First-principles data

crystal, space group, case, functional, remark, result, experimental value
Ga4Co3Fe, "P4/mmm, No. 123", "Si_Ga (next to 4 Co and 4 Fe), 1/16 substitution", r2SCAN meta-GGA, -, DOS near EF (about ±0.4 eV) 0.508 states/eV per atom; spin polarisation in the vicinity of the Fermi level -9.60 %; net spin magnetization integrated over the cell 16.26 μ_B; largest local spin magnetic moment μ_spin 2.616 μ_B, -
TlLa3C, "Pm-3m, No. 221", "neutral v_C, 35-atom supercell, referenced to the pure elements", HSE06 hybrid DFT, doubtful: it includes the strain energy of another functional's geometry, formation enthalpy -0.18 eV, -
ScSbSe3, "P21/m, No. 11", -, HISS, -, computed minimum vertical band gap 1.750 eV, -
Bi2Ba5P, "P-1, No. 2", "neutral Bi_P, 32-atom supercell", r2SCAN meta-GGA, -, DOS near EF (about ±0.4 eV) 0.547 states/eV per atom, -
PtHf2Se4Te2, -, "Bi_Te (next to 2 Hf and 1 Pt) in a sheet, 1/10 substitution", r2SCAN meta-GGA, doubtful, work function 4.75 eV, -
(10-10) Ga2Mn2Ge surface, "P-3m1, No. 164", 10.6 Å thick layer, MVS, doubtful, work function 4.54 eV, -
Ca7MgC16, Fmmm, -, r2SCAN meta-GGA, doubtful, hole effective mass (harmonic mean over directions) 1.365 m_0, -
Pd3As, "P1, No. 1", "P_As, 1/8 substitution", DFT-LDA, -, DOS near EF (about ±0.4 eV) 0.446 states/eV per atom, -
Ag4SnSe5, -, "(001) film, about 8 Å thick, with Ti for the outermost Sn", SOGGA, -, work function 5.61 eV, -
Pt2Ti2SSe7, "P3m1, No. 156", "neutral S_Se (site 2 of 7), 36-atom supercell, referenced to the pure elements", HSE06+D3(BJ), doubtful: it includes the strain energy of another functional's geometry, formation enthalpy -0.28 eV, -
(11-20) Hg2CdMgTe4 surface, "R3m, No. 160", 6.9 Å thick layer, HSE06 hybrid DFT, -, computed minimum vertical band gap 1.903 eV, -
AgNCO, "P21/m, No. 11", "As_Ag, 1/8 substitution", rVV10, -, net spin magnetization integrated over the cell 2 μ_B; largest local spin magnetic moment μ_spin 0.607 μ_B, -
V3Ag2S6Se, "P31m, No. 157", -, HSE06 hybrid DFT, -, DOS near EF (about ±0.4 eV) 0.376 states/eV per atom, -
Ga2In4TeSe5, "P3m1, No. 156", "Si_Ga (next to 1 In and 3 Se), 1/6 substitution", rev-vdW-DF2, doubtful, net spin magnetization integrated over the cell 0.500 μ_B; largest local spin magnetic moment μ_spin 0.054 μ_B, -
cubic antiperovskite Cu3PdN, -, "Pb_Pd, 1/8 substitution", rev-vdW-DF2, -, DOS near EF (about ±0.4 eV) 0.200 states/eV per atom, -
Ti2Al, P-62m, "neutral Al vacancy, 36-atom cell", GGA-PBEsol, -, DOS near EF (about ±0.4 eV) 0.989 states/eV per atom, -
SnInCuTe2Se2, "P1, No. 1", -, HSE06 hybrid DFT, -, average bond length from Se to its 3 closest atoms 2.556 Å, -
MgZn3STe3, Pm, -, CAM-B3LYP+SOC, -, computed maximum gap around the Fermi energy 3.833 eV; computed E_LUMO − E_HOMO 3.833 eV, -
Si2CGe, "C2, No. 5", -, MACE-MPA-0 (machine-learned potential), -, E_f 0.18 eV per atom, -
(100) Ni3Pt surface, "I4/mmm, No. 139", 5.4 Å thick layer, HSE06 hybrid DFT, "doubtful: the cells may be in different spin or electronic states, so their differences needn't come from the stated change", work function 4.32 eV, -
VNb2TaN4, "P-6m2, No. 187", "neutral Nb_V, 32-atom supercell, referenced to the pure elements", r2SCAN meta-GGA, -, formation enthalpy -0.25 eV, -
MgZn2Te3, Cc, "Br substituting for Te (site 3 of 3), 1 in 18", HSE06 hybrid DFT, -, ΔE_sub 1.35 eV, -
Y2InAlN4, Pm, "neutral In vacancy, 32-atom cell, from the pure elements", GGA-PBEsol, -, formation enthalpy 5.68 eV, -
SnPt4Sc5, "P4/mmm, No. 123", "Ti_Sc (site 3 of 3), 1/20 substitution", OFR2, doubtful: it includes the strain energy of another functional's geometry, ΔE_sub 1.05 eV, -
(010) Zn4HgS2Te3 surface, "Cm, No. 8", 6.2 Å thick layer, HISS+SOC, -, ionization potential (IP) 6.07 eV, -
FrNa2SbS4, I-42m, -, GGA-PBEsol, without LO-TO splitting, ω_max(Γ) 366 cm-1, -
(11-20) BeBaPH surface, "P3m1, No. 156", 13.9 Å thick layer, HISS, -, CBM depth below vacuum 1.86 eV, -
Cs2SnF6, P-3m1, -, TPSS, -, E_f -2.77 eV per atom, -
half-Heusler NiTiGe, -, -, HSE06 hybrid DFT, -, aggregate compressional wave velocity VP 6.559 km s⁻¹; isotropic aggregate VS 3.747 km s⁻¹; ΘD (elastic) 506.4 K, -
LaHCl2, "R3m, No. 160", -, rVV10, without LO-TO splitting, ω_max(Γ) 1073 cm-1, -
SnCaO3, "R-3, No. 148", "Sr_Ca, 1/6 substitution", r2SCAN-L, -, computed maximum gap around the Fermi energy 3.358 eV; computed E_LUMO − E_HOMO 3.358 eV, "undoped SnCaO3 (R-3): band gap 4.4 eV (powder, optical absorption)"
SnPb2Mg2S5, "R3m, No. 160", -, r2SCAN+rVV10+SOC, -, hole effective mass (harmonic mean over directions) 0.276 m_0, -